Simulation summary

| compound | space group | case | functional | remark | result | observed |
|---|---|---|---|---|---|---|
| SnCdCu2STe3 | Cm, No. 8 | - | DFT-PBEsol | - | density of states within about 0.2 eV of the Fermi level 0.055 states/eV per atom; shear modulus (Hill average) 20.58 GPa; Young's modulus (Hill average) 54.99 GPa; Poisson's ratio (Hill average) 0.336; longitudinal speed of sound in a polycrystal 3.742 km/s; transverse speed of sound in a polycrystal 1.861 km/s | - |
| ZnPtLa | P-6m2, No. 187 | - | PET-OMat-S (machine-learned potential) | - | shear modulus (Hill average) 11.59 GPa; Young's modulus (Hill average) 33.24 GPa; elastic constant C11 125.5 GPa; elastic constant C12 118.6 GPa; elastic constant C13 50.66 GPa; elastic constant C33 98.19 GPa | - |
| dinickel silicide | Fm-3m, No. 225 | in the unit cell of Ir2Si | DFT (r2SCAN) | - | density of states within about 0.2 eV of the Fermi level 0.586 states/eV per atom; mean Fermi velocity 5.086 10⁵ m/s; spin polarisation near the Fermi level 21.18 %; largest spin moment on one atom 0.199 μB | - |
| Sr2TeF2 | I4/mmm, No. 139 | - | DFT-PBEsol | without LO-TO splitting | highest zone-center phonon 287 cm⁻¹ | - |
| Al3BN4 | P-43m, No. 215 | at p = 4.5 GPa | r²SCAN+D4 | - | static dielectric constant 9.3 | - |
| AlCdLiTe3 | Cm, No. 8 | - | DFT (r2SCAN) | - | density 4.622 g/cm³; mean distance to the nearest neighbour 2.662 Å; lattice constant a 14.85 Å; lattice constant b 4.409 Å; lattice constant c 6.438 Å; β of the conventional cell 115.5 ° | - |
| Cu2LiKBr4 | I222, No. 23 | +0.5% [010] uniaxial strain | DFT (r2SCAN) | without LO-TO splitting | highest zone-center phonon 302 cm⁻¹ | - |
| A15 PtTi3 | - | at p = 1.5 GPa | SevenNet-0 (machine-learned potential) | - | volume 15.9 Å³ per atom | PtTi3 (Pm-3n) at ambient pressure: volume 15.91 Å³/atom (diffraction) |